First-principles data

| Crystal | Space group | System | Method | Remark | Result | observed |
|---|---|---|---|---|---|---|
| ScZnAlO4 | Imma, no. 74 | - | GGA-PBEsol | - | static dielectric constant ε0 13.0 | - |
| hexagonal Gd2O3 | P-3m1 | - | GGA-PBEsol | - | a 3.702 angstrom; unit cell dimension c 5.835 angstrom; density 8.691 g/cc; average nearest-neighbor distance 2.297 angstrom; distance from oxygen to the closest atom in its first coordination shell 2.227 angstrom; maximum first-shell bond length around oxygen 2.580 angstrom | Gd2O3 (Ia-3): density = 7.61 g/cm³ |
| VMoSe3Te | P3m1, no. 156 | same cell size and shape as TaMoSe3Te | r2SCAN+D3(BJ) | - | wavenumber of the lowest-lying optical phonon at the Brillouin zone centre (negative if imaginary) 22.42 1/cm | - |
| Na2PbGeSe4 | Cm, no. 8 | - | r²SCAN | - | a 7.607 angstrom; unit-cell edge length b 10.32 angstrom; unit cell dimension c 6.266 angstrom; density 5.213 g/cc; average nearest-neighbor distance 2.594 angstrom; angle between the a and c axes of the conventional cell 123.8 degrees | - |
| RuAl2 | I4/mmm, no. 139 | under uniaxial strain of -0.75% in the [110] direction | GAM | - | theoretical E_gap 0.00 eV | unstrained RuAl2 (Fddd): band gap = 0.3 eV (polycrystal, 95% dense, Arrhenius fit of resistivity above 500 K) |
| AgHg2BSe4 | Pmn21, no. 31 | - | BEEF-vdW | - | mean atomic volume 25.7 Å³ per atom | - |
| ScV3O6 | R3, no. 146 | - | GGA-PBEsol | - | formation enthalpy -2.60 eV/atom | - |
| NaPbCl3 | Pm | - | SevenNet-0 (machine-learned potential) | without LO-TO splitting | highest phonon wavenumber at q = 0 (without LO–TO splitting) 204 1/cm | - |